Computed values

According to DFT (PBE), NaLiV2O4 (space group P-3m1) (remark: doubtful) has a mean clamped-ion dielectric constant of 10.76 and a directionally averaged long-wavelength refractive index of 3.280.
At the DFT (PBEsol) level, RuSe2 (space group Pnnm, #58) (under uniaxial strain of -0.8% in the [010] direction) (remark: doubtful) shows a mean clamped-ion dielectric constant of 19.48 and a directionally averaged long-wavelength refractive index of 4.413.
According to DFT (PBE), MgCdZnO3 (space group Imm2, #44) (under uniaxial strain of -3% in the [100] direction) (remark: doubtful) has a mean clamped-ion dielectric constant of 5.130 and a directionally averaged long-wavelength refractive index of 2.265.
At the DFT (LDA) level, ordered Hf0.5Ti0.5O2 (space group I-4m2, #119) (at 10 gigapascals) shows a mean clamped-ion dielectric constant of 5.385, a directionally averaged long-wavelength refractive index of 2.320 and a double refraction (ne − no) of -0.157. Measurements on Hf0.5Ti0.5O2 (orthorhombic, Pbcn) find a refractive index of 2.08 (film, at 550 nm, as deposited, XPS Hf:Ti 0.48:0.52).
According to DFT (PBEsol), SrCaAsI (space group Pmm2, #25) (remark: doubtful) has a mean clamped-ion dielectric constant of 5.061 and a directionally averaged long-wavelength refractive index of 2.250.
At the DFT (PBEsol) level, vacancy-ordered double perovskite Cs2ZrI6 (-1.6% (001) biaxial strain) shows a mean clamped-ion dielectric constant of 4.928 and a directionally averaged long-wavelength refractive index of 2.220.
At the DFT (PBEsol) level, AlSb (space group F-43m) (+3% uniaxial strain along [001]) (remark: doubtful) shows a mean clamped-ion dielectric constant of 12.18. Experimentally, unstrained AlSb (zincblende, F-43m) has an electronic permittivity of 10.24 (from refractive index).
According to DFT (PBE), K2HF (space group P4/mmm, #123) (+3% (110) biaxial strain) has a mean clamped-ion dielectric constant of 2.318 and a directionally averaged long-wavelength refractive index of 1.523.
According to DFT (LDA), CaHBr (space group P63/mmc, #194) has a mean clamped-ion dielectric constant of 4.357.
At the r²SCAN+D3(BJ)-ATM level, ordered In0.25Ga0.75Te0.25Se0.75 (space group P3m1, #156) (remark: doubtful) shows a mean clamped-ion dielectric constant of 7.447.
At the DFT (PBEsol) level, NbCoSn half-Heusler (-0.75% (001) biaxial strain) (remark: doubtful) shows a mean clamped-ion dielectric constant of 23.89 and a directionally averaged long-wavelength refractive index of 4.888.
According to DFT (LDA), α-LiAlO2 (+2.4% equibiaxial strain in (0001), other strain components zero) has a mean clamped-ion dielectric constant of 3.156, a directionally averaged long-wavelength refractive index of 1.776 and a double refraction (ne − no) of -0.071. Measurements on unstrained LiAlO2 (orthorhombic, Pna21) find a refractive index of 1.604 (at 589 nm, least principal value).
According to DFT (LDA), rock-salt RbI (space group Fm-3m) has a mean clamped-ion dielectric constant of 3.040, a directionally averaged long-wavelength refractive index of 1.744 and a double refraction (ne − no) of 0.000. Experimentally, it has an electronic permittivity of 2.6 and a refractive index of 1.6474 (at 589.3 nm).
At the DFT (PBEsol) level, Zn4S2SeTe (space group Pmm2) (-1% biaxial strain in the (010) plane) (remark: doubtful) shows a mean clamped-ion dielectric constant of 7.340 and a directionally averaged long-wavelength refractive index of 2.709.
At the DFT (PBEsol) level, monoclinic CsH2PO4 (space group P21/m, #11) shows a mean clamped-ion dielectric constant of 2.452 and a directionally averaged long-wavelength refractive index of 1.566. In experiments on it, the refractive index is 1.508 (at 589 nm, least principal value, optical microscopy).
At the PBE+D3(BJ) level, WMoSe4 (space group Pmma) (remark: doubtful) shows a mean clamped-ion dielectric constant of 13.71 and a directionally averaged long-wavelength refractive index of 3.703.
According to DFT (PBEsol), H4NF (space group P63mc, #186) (+0.5% (0001) biaxial strain) has a mean clamped-ion dielectric constant of 1.829, a directionally averaged long-wavelength refractive index of 1.352 and a double refraction (ne − no) of 0.001. As measured, unstrained H4NF (solid, P63mc) has a refractive index of 1.315 (at 589 nm).
At the DFT (PBE) level, ordered Sc0.5Al0.5N (space group P3m1, #156) shows a mean clamped-ion dielectric constant of 5.848.
At the DFT (PBEsol) level, ordered Hg0.25Zn0.75S (space group Pm, #6) (at 3 gigapascals) (remark: doubtful) shows a mean clamped-ion dielectric constant of 6.828 and a directionally averaged long-wavelength refractive index of 2.613.
At the DFT (r2SCAN) level, willemite-II Si3N4 (space group I-43d) (+3% biaxial strain in the (111) plane) shows a mean clamped-ion dielectric constant of 4.526. When unstrained Si3N4 (phase not stated) is measured, the electronic permittivity is 4.
According to DFT (PBEsol), zinc-blende GeC has a mean clamped-ion dielectric constant of 7.956, a directionally averaged long-wavelength refractive index of 2.821 and a double refraction (ne − no) of 0.000.
According to DFT (LDA), CaSe (space group Fm-3m) has a mean clamped-ion dielectric constant of 6.028, a directionally averaged long-wavelength refractive index of 2.455 and a double refraction (ne − no) of 0.000. Measurements on CaSe (Fm-3m) find an electronic permittivity of 5.1 (rock-salt) and a refractive index of 2.274 (B1, at 589 nm).
At the DFT (PBEsol) level, ordered Al0.5In0.5N (space group Cm, #8) (+1.5% equibiaxial strain in (001), other strain components zero) (remark: doubtful) shows a mean clamped-ion dielectric constant of 6.354 and a directionally averaged long-wavelength refractive index of 2.521.
According to DFT (PBE), Ge3N4 (space group I-43d, #220) has a mean clamped-ion dielectric constant of 5.624.
At the DFT (PBEsol) level, cubic BaSnO3 (space group Pm-3m, #221) (Amm2 symmetry before relaxation) (remark: doubtful) shows a mean clamped-ion dielectric constant of 5.117. Measurements on it find an electronic permittivity of 3.39 (single crystal, 298 K, melt-grown, ellipsometry).
At the PBE+D3 level, B1 NaH shows a mean clamped-ion dielectric constant of 3.140, a directionally averaged long-wavelength refractive index of 1.772 and a double refraction (ne − no) of 0.000. In the lab, it shows a refractive index of 1.47 (at 589 nm, 298 K).
At the r²SCAN+D3(BJ)-ATM level, Al3AsSb2 (space group P3m1, #156) (remark: doubtful) shows a mean clamped-ion dielectric constant of 9.544 and a directionally averaged long-wavelength refractive index of 3.089.
According to DFT (PBEsol), ZnO (space group F-43m, #216) (-4.5% (110) biaxial strain) (remark: doubtful) has a mean clamped-ion dielectric constant of 6.209 and a directionally averaged long-wavelength refractive index of 2.492. In the lab, unstrained ZnO (wurtzite, P63mc) shows an electronic permittivity of 3.75. In the lab, unstrained ZnO (zincite, P63mc) shows a refractive index of 2.008 (at 589 nm).
According to r²SCAN+D3(BJ), Rb3NbO8 (space group I-42m, #121) has a mean clamped-ion dielectric constant of 2.669, a directionally averaged long-wavelength refractive index of 1.634 and a double refraction (ne − no) of -0.001.
At the DFT (PBE) level, cubic SrTiO3 (at 4.5 gigapascals) shows a mean clamped-ion dielectric constant of 6.176, a directionally averaged long-wavelength refractive index of 2.485 and a double refraction (ne − no) of 0.000. As measured, SrTiO3 (Pm-3m) at ambient pressure has an electronic permittivity of 6.2 (from n squared). As measured, SrTiO3 (cubic, Pm-3m) at ambient pressure has a refractive index of 2.41 (mean index). As measured, SrTiO3 (phase not stated) at ambient pressure has a size of the birefringence of 0.001 (single crystal, 99% 18O-substituted, ferroelectric, approximate low-temperature maximum, zero field, rotating analyzer).
According to DFT (PBE), LiGaAsCl (space group I212121) (remark: doubtful) has a mean clamped-ion dielectric constant of 6.221.
At the DFT (PBEsol) level, CsCl-type CsF (space group Pm-3m) shows a mean clamped-ion dielectric constant of 2.749, a directionally averaged long-wavelength refractive index of 1.658 and a double refraction (ne − no) of 0.000. When CsF (Fm-3m) is measured, the electronic permittivity is 2.2 and the refractive index is 1.48 (at 390 nm).